Calculations on SrCe₃Hg₄ (space group Im-3m) with PET-OMat-S (machine-learned potential) yield a bulk modulus of 52 GPa.
With PET-OMat-S (machine-learned potential), we obtain for CuAgCdSnS₂Se₂ (space group P1) a transverse acoustic velocity vT in polycrystalline form of 1.838 km s⁻¹ and a Debye temperature from elastic wave velocities of 210.1 K.
With r²SCAN, we obtain for CsAt (caesium astatide) (space group Pm-3m) a volume of 53 Å³/atom.
With HSE12, we obtain for HfCuZn₂ (space group F-43m) (remark: without LO-TO splitting) a top zone-centre optical mode of 199 cm⁻¹.
Experiment gives unstrained GaAs (F-43m) a volume of 22.59 Å³/atom (diffraction). Calculations on zinc-blende GaAs (space group F-43m) (+1.5% uniaxial strain along [001]) with BLYP yield a volume of 26 Å³/atom.
Calculations on CsZn₄BiAs₂ (space group P4/mmm) (P = 1.5 GPa) with r²SCAN yield a cell parameter a of 4.220 angstrom, a lattice parameter c of 10.94 angstrom, a crystallographic density Dx of 6.416 g/cm^3, a mean nearest-neighbor separation of 2.696 angstrom, a min. Cs–1NN distance of 3.730 angstrom and a longest Cs bond length in the first coordination shell of 4.220 angstrom.
Calculations on MgLaCu₂Ge₂ (space group P-3m1) with vdW-DF-cx yield a calculated energy gap of 0.0 eV.
Calculations on Li3Sc3Ag3Al2Ga (space group Imm2) (+0.5% biaxial strain in the (001) plane) with r²SCAN yield a volume of 17 Å³/atom.
Calculations on Cd₂AsI (space group I-42d) with PBEsol (remark: without LO-TO splitting) yield a top zone-centre optical mode of 245 cm⁻¹.
With PBEsol, we obtain for CuIn (space group P63/mmc) a DOS within ~0.2 eV of EF of 0.446 states/eV per atom and an average Fermi velocity of 10.00 10⁵ m/s.
With MACE-MPA-0 (machine-learned potential), we obtain for Rb₂Li₂ThO₄ (space group C2/m) (ε_biax = +2.25% in the (010) plane) a volume of 17 Å³/atom.
With r²SCAN, we obtain for Lu3InS (space group Pm-3m) (on the lattice of Sc3InS) a calculated energy gap of 0.0 eV.
With PBEsol, we obtain for MgLa₂SiO₆ (space group I4/m) ((001) biaxial strain, ε∥ = +2.4%, ε⊥ = 0) a minimum optical phonon frequency ω_min at the Γ point (imaginary modes negative) of -79.38 cm⁻¹, a mean high-frequency relative permittivity of 4.736, a direction-averaged n(0) of 2.176 and an extraordinary minus ordinary refractive index of 0.038.
Calculations on Li₂CdIn (space group F-43m) (fixed Li₂IrIn cell) with HSE12 yield a DOS within ~0.2 eV of EF of 0.179 states/eV per atom and an average Fermi velocity of 14.42 10⁵ m/s.
With HSE06, we obtain for In2CdF4 (space group I4/mmm) (+1.2% biaxial strain in the (001) plane) a calculated energy gap of 1.2 eV.
With r²SCAN, we obtain for CdMg3S3Se (space group Pmm2) a formation energy of -1.4 eV atom⁻¹.
Calculations on Li₂SrSiO₄ (lithium strontium orthosilicate) (space group I-42m) with HSE06 yield a cell parameter a of 5.161 angstrom, a lattice parameter c of 6.701 angstrom, a crystallographic density Dx of 3.601 g/cm^3 and a mean nearest-neighbor separation of 1.844 angstrom.
Calculations on Al₄NP₂As (space group P-4m2) with HSE06 yield a calculated energy gap of 1.7 eV.
With r2SCAN+SOC, we obtain for Ga₃Al₂Bi₅ (space group I-4m2) a volume of 32 Å³/atom.
With LDA, we obtain for Mg₅S₄Te (space group I-4m2) a volume of 24 Å³/atom.
Calculations on Be₂Ge₂P₃Sb (space group C2) with PBEsol yield a volume of 19 Å³/atom.
With PBEsol, we obtain for SrCo2Sn2 (space group I4/mmm) an elastic constant C33 of 110.3 GPa, an elastic constant C44 of 38.59 GPa, a Hill-averaged Poisson ratio of 0.307, a longitudinal wave velocity of the polycrystalline aggregate of 4.160 km s⁻¹, a transverse acoustic velocity vT in polycrystalline form of 2.196 km s⁻¹ and a Debye temperature from elastic wave velocities of 267.5 K.
Calculations on HfAu₂ (space group I4/mmm) with MACE-MPA-0 (machine-learned potential) (remark: without LO-TO splitting) yield a top zone-centre optical mode of 149 cm⁻¹.
With PET-MAD-S 1.6 (machine-learned potential), we obtain for Al₃NPAs (space group Imm2) a minimum optical phonon frequency ω_min at the Γ point (imaginary modes negative) of 115.3 cm⁻¹, a κl,avg (300 K) of 26.13 W m-1 K-1 and an average κL at room temperature (isotopically pure) of 26.13 W m-1 K-1.
Calculations on HfPd₂Ag (space group I4/mmm) (fixed HfPd₂Cu cell) with PET-OMat-S (machine-learned potential) (remark: without LO-TO splitting) yield a top zone-centre optical mode of 206 cm⁻¹.
Calculations on Ti₂RuAl₅ (space group Cmmm) with PET-MAD-S 1.6 (machine-learned potential) (remark: without LO-TO splitting) yield a top zone-centre optical mode of 366 cm⁻¹.
Calculations on SrCaSb₄ (space group P-1) with r²SCAN yield a DOS within ~0.4 eV of EF of 0.260 states/eV per atom, a G_Hill of 20.47 GPa, a Young's modulus E in the Hill approximation of 51.41 GPa, a Γ-point frequency of the computational cell's topmost phonon branch of 172.9 cm⁻¹, an energy relative to the composition-weighted average of SrSb₂ and CaSb₂ in their P21/m forms of 8.490 meV/atom and a Hill-averaged Poisson ratio of 0.256.
With optB86b-vdW, we obtain for MnS₂ (manganese disulphide) (space group R-3m) a net magnetization of 0.9 μ_B/atom.
With SOGGA, we obtain for Au₂CuPd₂Sn (space group R3m) a DOS within ~0.2 eV of EF of 0.383 states/eV per atom.
With LDA, we obtain for PdSnBi₂ (space group Cmmm) a minimum optical phonon frequency ω_min at the Γ point (imaginary modes negative) of 40.33 cm⁻¹.
With PBEsol, we obtain for TaNbWC2 (space group P2/m) a longitudinal wave velocity of the polycrystalline aggregate of 6.177 km s⁻¹, a transverse acoustic velocity vT in polycrystalline form of 3.370 km s⁻¹ and a Debye temperature from elastic wave velocities of 486.6 K.
With PBEsol, we obtain for Ta₄W₅ (space group P-3m1) an elastic constant C33 of 409.2 GPa, an elastic constant C44 of 111.9 GPa, a Hill-averaged Poisson ratio of 0.331, a longitudinal wave velocity of the polycrystalline aggregate of 4.689 km s⁻¹, a transverse acoustic velocity vT in polycrystalline form of 2.359 km s⁻¹ and a Debye temperature from elastic wave velocities of 309.8 K.